According to PET-MAD-S 1.6 (machine-learned potential), MgCdSSe (R3m, rhombohedral) has an average volume per atom of 20 Å³ per atom.

At the PET-OMat-S (machine-learned potential) level, Zr3CN (R-3, rhombohedral) ((0001) in-plane biaxial strain of -3%) shows an average volume per atom of 14 Å³ per atom.

At the MACE-MPA-0 (machine-learned potential) level, Ta5NbN6 (R3, rhombohedral) (at p = 6 GPa) (remark: doubtful: it relaxed to a cell whose proportions differ from the given one's by over 8%) shows an average volume per atom of 12 Å³ per atom.

At the DFT-PBE level, Co3Sn2S2 (R-3m) (+0.5% biaxial strain in the (0001) plane) shows an average volume per atom of 16 Å³ per atom. As measured, unstrained Co3Sn2S2 (R-3m) has a volume of 15.54 Å³/atom (diffraction).